Q: What does optB86b-vdW give for neutral interstitial Ge in germanium (Ge) (R-3m) (biaxially strained by +2% in the (111) plane, supercell of 32 atoms, pure-element chemical potentials) (remark: doubtful: it includes the strain energy of another functional's geometry)?
A: The formation enthalpy is 2.78 eV.

Task: estimate the rev-vdW-DF2 result for a neutral Se-on-Ge antisite in a sheet of GeBiSbSe4 (28-atom cell) (remark: doubtful).
Answer: ionization energy 4.95 eV

Task: estimate the DFT (PBEsol) result for an In substitutional on Sn in NbSnS2 (P63/mmc) (on 1 of 8 sublattice sites).
Answer: energy of substitution 0.05 eV

Q: What does rev-vdW-DF2 give for tungsten dichloride dioxide (WO2Cl2) (Pmc21)?
A: The volume per atom is 23.7 Å³/atom.

Task: estimate the HSE03 result for a neutral Sc vacancy in In2ScAlO6 (P-6m2) (40-atom cell).
Answer: calculated max. energy gap near EF 2.038 eV, calculated electronic gap between occupied and empty levels 0.669 eV, total spin magnetic moment of the cell 3 μB and max. atomic spin moment ms 0.634 μB

Task: estimate the DFT-LDA result for TaW (Cmmm).
Answer: formation energy -0.08 eV per atom

Q: What does DFT (PBE) give for a full-Heusler MnCo2Si(110) slab (7.9-Å-thick slab)?
A: The electronic DOS in a window of about ±0.2 eV centered on the Fermi energy is 0.682 states/eV per atom, the spin polarization ratio near the Fermi energy is 15.77 % and the max. atomic spin moment ms is 3.568 μB.

Task: estimate the DFT (PBEsol) result for neutral interstitial Li in ordered Ge0.125Si0.875 (C2/m) (32 atoms/cell).
Answer: calculated max. energy gap near EF 0.475 eV and calculated electronic gap between occupied and empty levels 0.000 eV

Experiment gives TiSe (Pnma) a volume of 17.56 Å³/atom (diffraction).
Task: estimate the SevenNet-l3i5 (machine-learned potential) result for titanium monoselenide (TiSe) (Pnma).
Answer: volume per atom 17.7 Å³/atom

Q: What does LAK give for a N substitutional on O in ordered Ba0.5Sr0.5NbO3 (I4/mmm) (on 1 of 18 sublattice sites) (remark: doubtful: it includes the strain energy of another functional's geometry)?
A: The energy of substitution is 2.43 eV.

Task: estimate the DFT-LDA result for a Ge substitutional on C (next to 6 Ta) in TiTa3Al2C2 (P3m1) (on 1 of 8 sublattice sites).
Answer: electronic DOS in a window of about ±0.4 eV centered on the Fermi energy 0.379 states/eV per atom

Task: estimate the r²SCAN+rVV10 result for ordered Ga0.5Al0.5N (P3m1).
Answer: c44 105.9 GPa, VRH Poisson's ratio 0.254, longitudinal wave speed cL in a polycrystal 8.799 km/s, aggregate shear-wave velocity VS 5.052 km/s and Debye temperature from elastic constants 754.8 K

Q: What does DFT (r2SCAN) give for a neutral vacant Ge site in β-germanium nitride (P63/m) (supercell size: 28 atoms, chemical potential limit: Ge-rich) (remark: doubtful: it includes the strain energy of another functional's geometry)?
A: The formation enthalpy is 9.11 eV.

Task: estimate the DFT (PBEsol) result for a (010) thin film of tantalum pentoxide (Ta2O5) (thickness: approx. 13 Å).
Answer: ionization energy 5.63 eV

As measured, InMnO3 (P63cm) has an ordered moment of 3.25 μB (for Mn, at 1.5 K, by neutron diffraction, on a powder).
Q: What does DFT (PBEsol) give for InMnO3 (P63/mmc) (remark: not the ground state)?
A: The electronic DOS in a window of about ±0.4 eV centered on the Fermi energy is 0.170 states/eV per atom and the max. atomic spin moment ms is 3.406 μB.

Q: What does DFT (r2SCAN) give for a Sc substitutional on Ta (site 2 of 2) in Hf2Ta2NbC5 (Cm) (on 1 of 6 sublattice sites)?
A: The electronic DOS in a window of about ±0.4 eV centered on the Fermi energy is 0.233 states/eV per atom.